{"formula": "BiSbO4", "sg": "Cmmm", "case": "ε_[001] = +1.6%, uniaxial", "measured": "unstrained BiSbO4 (C2/c): static permittivity = 20.1 (powder, dielectric measurement at 1 MHz)", "xc": "DFT-PBE", "static dielectric constant ε0": 25}
{"formula": "GdCr4Ga2 intermetallic", "sg": "P4_2/mnm", "xc": "PBE+U", "largest local magnetic moment (spin contribution) [Bohr magnetons]": 6.970}
{"formula": "Fe2Se3O9", "sg": "P6_3/m", "measured": "volume = 14.04 Å³/atom (293 K, diffraction)", "xc": "PBE+U", "average volume per atom [Å³ per atom]": 15}
{"formula": "GeNiSi", "sg": "F-43m", "case": "-2% biaxial strain in the (001) plane", "xc": "PET-MAD-S 1.6 (machine-learned potential)", "average volume per atom [Å³ per atom]": 14}
{"formula": "MgZnSSe", "sg": "P3m1", "case": "uniaxial ε_[0001] = +1.6%, ε⊥ = 0", "xc": "DFT-PBEsol", "lowest zone-center optical phonon frequency (negative if imaginary) [cm^-1]": 40.95, "average ε∞": 5.501, "mean long-wavelength refractive index": 2.345}
{"formula": "cobalt chloride (CoCl2)", "case": "2D form, uniaxially strained by +2% along a shortest lattice vector", "xc": "DFT-PBE", "largest local magnetic moment (spin contribution) [Bohr magnetons]": 2.468, "E_strain [meV/atom]": 0.766, "2D uniaxial stress σ (positive in tension) [N/m]": 0.558}
{"formula": "InGaSb2", "sg": "C222", "case": "+1.5% shear strain between [010] and [100]", "xc": "DFT-PBEsol", "average distance from each atom to its closest neighbor [Å]": 2.875, "min. Ga–1NN distance [Å]": 2.839, "maximum distance from Ga to its first-shell neighbors [Å]": 3.167}
{"formula": "tin platinum sulfide (SnPtS4)", "sg": "P2/m", "xc": "PET-OMat-S+D3(BJ) (machine-learned potential)", "average volume per atom [Å³ per atom]": 20}
{"formula": "barium titanium tin oxide (Ba2TiSnO6)", "sg": "P4mm", "case": "under biaxial strain of +1% in the (001) plane", "xc": "PET-MAD-S 1.6 (machine-learned potential)", "E_strain [meV/atom]": 2.690, "mean in-plane stress (negative in compression) [GPa]": 3.117}
{"formula": "HfZrH4", "sg": "Fd-3m", "xc": "DFT (LDA)", "remark": "doubtful: it includes the strain energy of another functional's geometry", "energy relative to the R-3m ordering [meV/atom]": 2.963}
{"formula": "bismuth tantalum telluride (BiTaTe4)", "sg": "P2/m", "xc": "DFT (LDA)", "average volume per atom [Å³ per atom]": 30}
{"formula": "tantalum titanium carbide (Ta5TiC6)", "sg": "C2/m", "case": "under biaxial strain of -2.4% in the (001) plane", "xc": "DFT-PBEsol", "average volume per atom [Å³ per atom]": 10}
{"formula": "zincblende FeN", "sg": "F-43m", "case": "+1.5% biaxial strain in (001), no Poisson relaxation", "xc": "DFT-r2SCAN", "lowest zone-center optical phonon frequency (negative if imaginary) [cm^-1]": 627.0}
{"formula": "pyrite-type SiP2", "sg": "Pa-3", "xc": "revTPSS", "D(E) averaged from about 0.4 eV below to about 0.4 eV above EF [states/eV per atom]": 0.124}
{"formula": "Co3NiCu4", "sg": "C2", "xc": "MACE-MPA-0 (machine-learned potential)", "lowest zone-center optical phonon frequency (negative if imaginary) [cm^-1]": 112.5}
{"formula": "cobalt vanadium selenide (CoVSe4)", "sg": "Cmmm", "xc": "BLYP", "average volume per atom [Å³ per atom]": 22}